Computed values

Crystal; Symmetry; System; lab value; Method; Remark; Result
SnNb3Te6; P6322; -; -; HSE; -; computed bandgap energy 0.00 eV
PdNi2Co2In; P3m1; -; -; GGA-PBEsol; -; magnetization M 0.62 μB/atom
PdTi; P4/nmm; -; -; r²SCAN; -; "density of states N(E) averaged over approximately EF ± 0.2 eV 0.953 states/eV per atom; average band velocity magnitude at EF 2.373 10⁵ m/s; arithmetic mean of the Voigt and Reuss shear moduli 49.87 GPa; Hill-averaged Young's modulus 135.0 GPa; elastic stiffness coefficient c11 180.9 GPa; elastic stiffness coefficient c12 147.6 GPa"
Mo2TaSe6; Cm; -1.6% biaxial strain parallel to (001); -; OFR2; -; density of states N(E) averaged over approximately EF ± 0.2 eV 0.419 states/eV per atom
SnC2O4; C2/c; -; -; r2SCAN+rVV10; doubtful; CBM effective mass 3.72 m_0
PdAuSb2; P-3m1; -; -; HSE; -; computed bandgap energy 0.00 eV
Cu3NiBa2Si2; P3m1; -; -; GGA-PBEsol; -; volume per atom 20.2 Å³ per atom
Ga2Ti6P; P-62m; -; -; MGGAC; -; density of states N(E) averaged over approximately EF ± 0.2 eV 0.725 states/eV per atom
MoNi3Si5; P3m1; -; -; AM05; -; density of states N(E) averaged over approximately EF ± 0.2 eV 0.382 states/eV per atom
Ni3Pt2Mn; Pmmm; P = 4 GPa; -; TM; -; magnetization M 1.03 μB/atom
Ti2V2CN3; Cmmm; +1.2% uniaxial strain along [001]; -; r²SCAN; -; "unit-cell edge length a 5.910 Å; lattice constant b 8.365 Å; unit-cell parameter c 3.001 Å; density ρ 5.633 g/cm³; mean distance to the closest neighbouring atom 2.061 Å; smallest first-neighbour distance of titanium 2.078 Å"
NbRb3SeTe3; R3m; -; -; GGA-PBEsol; without LO-TO splitting; maximum zone-center phonon frequency (no LO-TO splitting) 315 1/cm
BiCaBaBr; R-3m; -3% uniaxial deformation along [1-100]; -; HSE; -; computed bandgap energy 2.35 eV
TlRbSn2O3; R-3m; -; -; r²SCAN; -; CBM effective mass 0.41 m_0
SnPbFe2Mn4; P-4m2; -; -; GGA-PBEsol; "not the ground state; doubtful: the cells may be in different spin or electronic states, so their differences needn't come from the stated change"; magnetization M 1.71 μB/atom
PdPt2La3Mg3; P-62m; +0.5% biaxial strain parallel to (0001); -; PET-OMat-S (machine-learned potential); -; volume per atom 24.0 Å³ per atom
Sb2S3; R-3c; at 1 GPa; Sb2S3 (amorphous) at ambient pressure: refractive index 2.943 (at 800 nm, ellipsometry); r²SCAN; -; "optical absorption threshold at 10 per micron 1.861 eV; reflectance (589 nm) 40.69 %; RI at 589 nm 4.370; k at 589 nm 0.797; RI at 193 nm 1.107; k at 193 nm 1.742"
Al2Cu6CoRu3; Cm; +1.5% uniaxial deformation along [010]; -; HSE; -; computed bandgap energy 0.00 eV
rocksaline WMgN2; -; -; -; HSE; -; CBM effective mass 0.42 m_0
Rb2SCl4Br2; I4/mmm; -; -; PET-OMat-S+D3(BJ) (machine-learned potential); -; formation energy from the elements -1.27 eV/atom
In4GaScSb6; Pmm2; -; -; PET-OMAD-S (machine-learned potential); without LO-TO splitting; maximum zone-center phonon frequency (no LO-TO splitting) 239 1/cm
InLa3N2; P63/mmc; -; -; PET-OMat-S (machine-learned potential); -; volume per atom 23.4 Å³ per atom
GaZnCuO3; P3m1; lattice fixed to that of CuZnAlO3; -; r2SCAN+D3(BJ); -; computed bandgap energy 0.00 eV
Co2FeAl; Fm-3m; +1.6% biaxial strain in the (110) plane; CoFe0.5Al0.5 (Pm-3m): ordered moment 2.68 μB (film, 10 nm, for Fe, 300 K, XMCD sum rules); r²SCAN; -; "density of states N(E) averaged over approximately EF ± 0.2 eV 0.338 states/eV per atom; average band velocity magnitude at EF 5.246 10⁵ m/s; degree of spin polarisation around EF 10.36 %; largest on-site spin moment 2.967 μB; orbital moment of the most magnetic element 0.038 μB; strain-induced change in total energy 7.766 meV/atom"
Sc5C3N; P63mc; -; -; r²SCAN; -; "density ρ 3.237 g/cm³; mean distance to the closest neighbouring atom 2.142 Å; unit-cell edge length a 3.749 Å; unit-cell parameter c 23.17 Å"
Nb2TiSi2; P4/mbm; -1.5% biaxial strain parallel to (001); -; SCAN+rVV10; -; density of states N(E) averaged over approximately EF ± 0.2 eV 0.259 states/eV per atom
CoOF; P41212; parallel spins; -; HSE; -; largest on-site spin moment 1.735 μB
Cu2BaO3; Cmmm; -; -; GGA-PBEsol; -; formation energy from the elements -1.29 eV/atom
ZnAs2F12; P-1; at 1.5 GPa; -; optB88-vdW; -; computed minimum vertical band gap 4.435 eV
PdPt4CdSb; P4/mmm; -; -; WC; -; density of states N(E) averaged over approximately EF ± 0.2 eV 0.389 states/eV per atom
Ge3Si3N8; R3; +3% uniaxial strain along [0001]; -; GLLB-SC; doubtful; harmonic mean of the directional hole effective masses 1.427 m_0
TaNb5; P-62m; -; -; HSE; -; density of states N(E) averaged over approximately EF ± 0.2 eV 1.071 states/eV per atom